As measured, ZnSe (F-43m) has a highest zone-centre phonon of 207 cm⁻¹ (zincblende, Raman scattering). When zincblende ZnSe (F-43m) is calculated with r²SCAN+D4 (remark: without LO-TO splitting), the highest optical phonon frequency at Γ is 208 cm-1.
When FeB-type YPt (Pnma) is calculated with revTPSS, the mean atomic volume is 21.7 Å³ per atom.
Experimentally, BaClF (P4/nmm) has a = 4.39, c = 7.23 Å (E0_1 type). When matlockite-type BaClF (P4/nmm) is calculated with PBE+D3, the unit cell dimension a is 4.385 Å and the lattice parameter c is 7.255 Å.
We ran MS2 on Sn5Ba (P6/mmm) and found that its mean atomic volume is 30.1 Å³ per atom.
Experimentally, Li2O (Fm-3m) has a volume of 8.23 Å³/atom (diffraction). We ran vdW-DF-cx on Li2O (Fm-3m) and found that its mean atomic volume is 8.2 Å³ per atom.
In experiments on BaNd2ZnO5 (I4/mcm), the static permittivity is 22.6 (ceramic, microwave frequency). We ran HSEsol on BaNd2ZnO5 (I4/mcm) and found that its static dielectric constant κ is 23.2.
We ran PBEsol on orthorhombic perovskite HfSrO3 (Pnma) and found that its mean atomic volume is 13.5 Å³ per atom.
When BaB6 (Pm-3m) is calculated with HSE06, the calculated lowest direct bandgap is 0.40 eV.
As measured, Nd2Ti2O7 (P21) has a static permittivity of 36 (ceramic, at 9.1 GHz). When Nd2Ti2O7 (P21) is calculated with B3LYP, the static dielectric constant κ is 37.6.
Experimentally, Sn2RbBr5 (I4/mcm) has an optical gap of 3.2 eV (powder, optical spectroscopy). When Sn2RbBr5 (I4/mcm) (on the r2SCAN+rVV10 structure) is calculated with G₀W₀@r²SCAN, the calculated energy gap is 3.93 eV.
When Ca10Ge16B6O51 (Pba2) is calculated with LAK, the mean atomic volume is 11.6 Å³ per atom.
Experimentally, MgO (Fm-3m) has a C44 of 157.1 GPa (rock salt, single crystal, 300 K, rectangular parallelepiped resonance). We ran r²SCAN+rVV10 on rocksalt MgO and found that its C33 is 321 GPa, its C44 is 157 GPa and its C66 is 157 GPa.
In the lab, MgBr2 (P-3m1) shows a formation enthalpy of -123.7 kcal/mol (CdI2 type, 298 K). When MgBr2 (P-3m1) is calculated with SCAN, the formation energy is -1.70 eV/atom.
In the lab, YPO4 (I41/amd) shows an optical gap of 8.55 eV (powder, 7 K, exciton peak in VUV luminescence excitation spectrum). When xenotime YPO4 (I41/amd) (on the r2SCAN structure) is calculated with PBEsol with ACBN0's U's, the calculated energy gap is 8.40 eV.
In the lab, Co3O4 (Fd-3m) shows a shear modulus of 83.7 GPa (polycrystal, 295 K, resonant ultrasound spectroscopy), a Young's modulus of 219 GPa (polycrystal, 295 K, resonant ultrasound spectroscopy) and a Poisson's ratio of 0.308 (polycrystal, 295 K, resonant ultrasound spectroscopy). When cubic Co3O4 is calculated with vdW-DF3-opt2, the isotropic modulus of rigidity is 81.9 GPa, the Young's modulus (isotropic average) is 218 GPa, the ν_iso is 0.333, the C11 is 313 GPa, the C12 is 170 GPa and the C13 is 170 GPa.
As measured, AlGdO3 (Pnma) has a shear modulus of 120 GPa (perovskite, isotropic aggregate value). We ran r²SCANh on AlGdO3 perovskite (Pnma) and found that its isotropic modulus of rigidity is 126 GPa, its Young's modulus (isotropic average) is 315 GPa, its ν_iso is 0.247, its C11 is 311 GPa, its C12 is 126 GPa and its C13 is 124 GPa.
We ran PBE+D3 on NaAsS2 (P21/c) and found that its formation energy is -0.65 eV/atom.
When Au2Hf (I4/mmm) is calculated with revPBE, the mean atomic volume is 19.1 Å³ per atom.
We ran vdW-DF2 on PdGd (Cmcm) (remark: in its own antiferromagnetic order) and found that its total magnetic moment per atom is 0.00 μB/atom.
In the lab, SnS2 (P-3m1) shows a highest zone-centre phonon of 339 cm⁻¹ (single crystal, room-temperature far-infrared reflectivity). We ran optB86b-vdW on berndtite (SnS2) (P-3m1) (remark: without LO-TO splitting) and found that its highest optical phonon frequency at Γ is 330 cm-1.
When LaAl (Cmcm) is calculated with optB86b-vdW, the formation energy is -0.43 eV/atom.
Experimentally, FeF2 (P42/mnm) has a C33 of 173.2 GPa (298 K). When rutile-type FeF2 is calculated with RPBE, the C33 is 123 GPa, the C44 is 29.4 GPa and the C66 is 60.7 GPa.
Experiment gives IrS2 (Pnma) a = 19.791, b = 3.567, c = 5.624 Å (diffraction, on the paper's own axes). We ran r²SCAN-L on IrS2 (Pnma) and found that its unit cell dimension a is 20.088 Å, its cell length b is 3.596 Å and its lattice parameter c is 5.686 Å.
As measured, Zn2BaAs2 (tetragonal ThCr2Si2-type (beta), I4/mmm) has a band gap of 0.23 eV (ceramic, four-probe dc conductivity). When alpha-Zn2BaAs2 (on the r2SCAN structure) is calculated with r²SCANh, the calculated energy gap is 0.95 eV.
In experiments on Rh2La (Fd-3m), the volume is 18.63 Å³/atom (diffraction). When C15 Rh2La is calculated with optB86b-vdW, the mean atomic volume is 18.5 Å³ per atom.
We ran optB88-vdW on CrPdO2 delafossite and found that its formation energy is -1.59 eV/atom.
When FeTe2O5Br (P21/c) is calculated with AM05, the total magnetic moment per atom is 0.00 μB/atom.
In the lab, MgSiO3 (R-3) shows a formation enthalpy of -1490 kJ/mol, or -3.0875 eV/atom (ilmenite, 298 K). When akimotoite (MgSiO3) (R-3) is calculated with RPBE, the formation energy is -2.48 eV/atom.
When TiSe2 (P-3m1) is measured, the C11 is 120 GPa and the C12 is 42 GPa. When 1T-TiSe2 (P-3m1) is calculated with vdW-DF3-opt2, the isotropic modulus of rigidity is 27.5 GPa, the Young's modulus (isotropic average) is 67.5 GPa, the ν_iso is 0.225, the C11 is 115 GPa, the C12 is 26.1 GPa and the C13 is 17.8 GPa.
We ran AM05 on PdCs2Se8 (I4_1/acd) and found that its formation energy is -0.51 eV/atom.
Experimentally, Pt2Er (Fd-3m) has a formation enthalpy of -323.3 kJ/mol (powder, direct synthesis calorimetry). We ran MACE-MPA-0 (a learned potential that was trained on PBE), at its own relaxed structure and not DFT's on C15 Pt2Er and found that its formation energy is -1.13 eV/atom.
In the lab, ZrCl4 (P2/c) shows a formation enthalpy of -980.5 kJ/mol, or -2.032 eV/atom (single crystal, 298 K). We ran LDA on ZrCl4 (P2/c) and found that its formation energy is -2.01 eV/atom.